DFT results

Mg3ZnSeS2Te [C2] was studied in r2SCAN, where its volume equals 25.0 Å³/atom. Within PBEsol, Na3SeH [Pm-3m, #221] is found to have a m_e* of 0.31 m0. Co2Fe5Pd3 [P2/m, #10] was studied in optB86b-vdW, where its density of states within about 0.2 eV of the Fermi energy equals 0.815 states/eV per atom, its electron spin polarization in an energy window around E_F equals -62.45 % and its largest atomic spin magnetic moment equals 2.848 μ_B. Within MACE-MPA-0 (machine-learned potential), MgZn4Se2Te3 [R3m, #160] is found to have a lowest ω_opt(Γ) (< 0 if imaginary) of 28.00 cm-1. BaBF5 [Pmn2_1, #31] was studied in HSE03, where its calculated electronic band gap equals 9.55 eV. Ca2Ni4AgAs3 [P-4m2, #115] was studied in PBEsol, where its single-crystal elastic constant C33 equals 161.4 GPa, its single-crystal elastic constant C44 equals 40.00 GPa, its Poisson's ratio (Hill) equals 0.357, its aggregate compressional wave velocity V_P equals 4.915 km/s, its transverse elastic wave velocity in the polycrystal equals 2.315 km/s and its Debye temperature from elastic constants equals 307.3 K. HfMnRhFe [F-43m] was studied in SevenNet-l3i5 (machine-learned potential), where its volume equals 14.9 Å³/atom. Within PBEsol, SrBi2SnO6 [R3, #146] (-2.4% biaxial strain in the (10-10) plane) (remark: doubtful) is found to have a hole conductivity effective mass (directional harmonic mean) of 6.054 m0. SrAgTeCl [P4/nmm] was studied in PET-OMat-S (machine-learned potential), where its volume equals 27.4 Å³/atom. Sr2Pd3CuBi4 [P-4m2, #115] (-2.4% uniaxial strain along [100]) was studied in LAK, where its density of states within about 0.2 eV of the Fermi energy equals 0.434 states/eV per atom. Within rSCAN, Cs2TlScCl6 [P4/mmm, #123] (remark: doubtful: it includes the strain energy of another functional's geometry) is found to have an E_form of -1.98 eV atom⁻¹. Within PBEsol, HfZrAg8 [C2/m, #12] (+3.6% uniaxial strain along [100]) is found to have a volume of 17.7 Å³/atom. Within vdW-DF2, FeCo3Ge [Cmcm] is found to have a calculated electronic band gap of 0.00 eV. Sc3TiPd4 [I4/mmm, #139] (+1% biaxial strain in the (001) plane) was studied in r2SCAN, where its calculated electronic band gap equals 0.00 eV. GaCoF6 [R-3, #148] was studied in r2SCAN, where its calculated electronic band gap equals 0.00 eV. Within HLE17, Mg5ZnSe3Te3 [P3m1, #156] (-0.75% biaxial strain in the (11-20) plane) is found to have a m_e* of 0.23 m0. Within LDA, NbMoCo3Al3 [Pmm2] (remark: doubtful: it includes the strain energy of another functional's geometry) is found to have an E_form of -0.14 eV atom⁻¹. Ti5ZnGa2 [I4/mmm, #139] was studied in PBEsol, where its E_form equals -0.33 eV atom⁻¹. Within revPBE0, Cd4SSe3 [Cmmm, #65] is found to have a calculated electronic band gap of 1.22 eV. Sc2NiB4 [Ibam, #72] was studied in PBEsol, where its E_form equals -0.02 eV atom⁻¹. Within r2SCAN, CsGa5S8 [C2/m, #12] (remark: doubtful) is found to have a hole conductivity effective mass (directional harmonic mean) of 0.842 m0. Rh3Al3Si [R-3m, #166] was studied in HSE06, where its bulk modulus B_0 equals 189 GPa. Cu4P2O9 [Pnma, #62] was studied in r2SCAN, where its volume equals 11.4 Å³/atom. As measured, Cu4P2O9 (P-1) has a volume of 11.21 Å³/atom (diffraction). Within PBEsol, Ba2AlO4 [I4/mmm, #139] (on the lattice of Ba2InO4) is found to have a calculated electronic band gap of 0.00 eV. Within vdW-DF-C09, MgCdZn4O6 [P3, #143] is found to have a hole conductivity effective mass (directional harmonic mean) of 0.542 m0. MnMoP2 [P6_3/mmc, #194] was studied in PBEsol (remark: without LO-TO splitting), where its ω_max(Γ) equals 417 cm-1. Within r2SCAN, Cu7Cd [Fm-3m, #225] (on the lattice of Cu7In) is found to have a bulk modulus B_0 of 133 GPa. Within AK13, HfO2 [P4_2/nmc, #137] (-0.8% uniaxial strain along [110]) (remark: doubtful) is found to have a hole conductivity effective mass (directional harmonic mean) of 1.437 m0. C26H12Br4FeO2S12 [C2/c, #15] (+2% biaxial strain in the (001) plane, other dimensions held) was studied in r2SCAN, where its calculated electronic band gap equals 0.00 eV. In4AlAs5 [Cm, #8] (-0.75% biaxial strain in the (100) plane) was studied in r2SCAN, where its volume equals 27.0 Å³/atom. Within HSE06+D3(BJ), C10H6Tl2F4N4 [C2/m, #12] (at 2 GPa) is found to have a lowest ω_opt(Γ) (< 0 if imaginary) of 22.15 cm-1. Within PBEsol, Cd3ZnTe2Se2 [Fmm2, #42] (P1 order with 67% unlike pairs) is found to have a volume of 29.5 Å³/atom.